DFT results

crystal & space group & case & theory & remark & result & measured \\
\hline
trigonal Se & - & - & LDA & - & minimum optical phonon frequency ω$_{min}$ at the Γ point (imaginary modes negative) 136.9 cm^-1 & - \\
ZnCdO$_2$ & #123 & biaxial ε$_∥$ = +1.2%, (100) plane & PBEsol & - & minimum optical phonon frequency ω$_{min}$ at the Γ point (imaginary modes negative) -118.8 cm^-1 & - \\
Fe$_3$CoNi$_8$ & #10 & - & EAM (force field) & - & minimum optical phonon frequency ω$_{min}$ at the Γ point (imaginary modes negative) 81.48 cm^-1 & - \\
Ca3TiCAs2 & P-6m2 & - & MACE-MPA-0 (machine-learned potential) & - & minimum optical phonon frequency ω$_{min}$ at the Γ point (imaginary modes negative) -36.02 cm^-1 & - \\
eitelite Na$_2$MgC$_2$O$_6$ & - & under 5 GPa pressure & r2SCAN & - & minimum optical phonon frequency ω$_{min}$ at the Γ point (imaginary modes negative) 129.9 cm^-1; average ε$_∞$ 2.450; static refractive index n(0) averaged over directions 1.565; birefringence n$_∥$ − n$_⊥$ relative to the optic axis -0.149 & Na2MgC2O6 (R-3) at ambient pressure: refractive index 1.605 (at 589 nm, in the basal plane) \\
InAlSb$_2$ & #156 & +2% [11$\bar{2}$0] uniaxial strain & PET-OMAD-S (machine-learned potential) & - & minimum optical phonon frequency ω$_{min}$ at the Γ point (imaginary modes negative) 37.27 cm^-1 & - \\
cubic SrTiO$_3$ & #221 & biaxial ε$_∥$ = +1.5%, (001) plane & PET-OMat-S (machine-learned potential) & - & minimum optical phonon frequency ω$_{min}$ at the Γ point (imaginary modes negative) -206.0 cm^-1 & - \\
CdMgSSe & #156 & - & PBE & - & minimum optical phonon frequency ω$_{min}$ at the Γ point (imaginary modes negative) 49.60 cm^-1 & - \\
HgZnS$_2$ & #160 & under 2 GPa pressure & PBE & - & minimum optical phonon frequency ω$_{min}$ at the Γ point (imaginary modes negative) 36.90 cm^-1 & - \\
ZnSnO$_3$ & #155 & under 2.5 GPa pressure & PBEsol & - & minimum optical phonon frequency ω$_{min}$ at the Γ point (imaginary modes negative) 104.5 cm^-1 & - \\
chalcopyrite ZnGeP$_2$ & - & +0.5% [001] uniaxial strain & PBEsol & - & minimum optical phonon frequency ω$_{min}$ at the Γ point (imaginary modes negative) 92.89 cm^-1; average ε$_∞$ 12.23; static refractive index n(0) averaged over directions 3.497 & unstrained ZnGeP2 (chalcopyrite, I-42d): electronic permittivity 10.07, refractive index 3.09 \\
InSe & - & two-dimensional (2D) nanosheet, in-plane strain: -2%, biaxial & PET-OMat-S (machine-learned potential) & - & minimum optical phonon frequency ω$_{min}$ at the Γ point (imaginary modes negative) 29.12 cm^-1 & - \\
InC & P63mc & on the lattice of InN & LDA & - & minimum optical phonon frequency ω$_{min}$ at the Γ point (imaginary modes negative) 71.71 cm^-1 & - \\
VO$_2$ & #225 & - & PBEsol & doubtful & minimum optical phonon frequency ω$_{min}$ at the Γ point (imaginary modes negative) -71.06 cm^-1 & - \\
MnAl$_3$ & #221 & - & r2SCAN & doubtful & minimum optical phonon frequency ω$_{min}$ at the Γ point (imaginary modes negative) 211.9 cm^-1 & - \\
AgCuIn & P3m1 & - & SevenNet-l3i5 (machine-learned potential) & - & minimum optical phonon frequency ω$_{min}$ at the Γ point (imaginary modes negative) 26.83 cm^-1 & - \\
MgGa2GeN4 & I-4 & -0.75% biaxial strain in the (001) plane & PBEsol & - & minimum optical phonon frequency ω$_{min}$ at the Γ point (imaginary modes negative) 197.4 cm^-1 & - \\
Ir3AgCu4Al8 & Cm & - & PET-OMAD-S (machine-learned potential) & - & minimum optical phonon frequency ω$_{min}$ at the Γ point (imaginary modes negative) 41.60 cm^-1 & - \\
MgCaZnO$_3$ & #156 & - & MACE-MPA-0 (machine-learned potential) & - & minimum optical phonon frequency ω$_{min}$ at the Γ point (imaginary modes negative) 61.00 cm^-1 & - \\
SiGeAs2O & P21 & - & SevenNet-l3i5 (machine-learned potential) & doubtful: it relaxed to a cell whose proportions differ from the given one's by over 8% & minimum optical phonon frequency ω$_{min}$ at the Γ point (imaginary modes negative) 35.00 cm^-1 & - \\
RuNiAg2 & R3m & - & MACE-MPA-0 (machine-learned potential) & - & minimum optical phonon frequency ω$_{min}$ at the Γ point (imaginary modes negative) 53.27 cm^-1 & - \\
Nb$_5$C$_2$N$_3$ & #71 & - & PET-OMAD-S (machine-learned potential) & - & minimum optical phonon frequency ω$_{min}$ at the Γ point (imaginary modes negative) 73.83 cm^-1 & - \\
SnGeSi$_2$O$_8$ & #47 & - & rigid-ion Morse (force field) & - & minimum optical phonon frequency ω$_{min}$ at the Γ point (imaginary modes negative) -147.6 cm^-1 & - \\
HgZnTe$_2$ & #156 & - & SevenNet-l3i5 (machine-learned potential) & - & minimum optical phonon frequency ω$_{min}$ at the Γ point (imaginary modes negative) 27.33 cm^-1 & - \\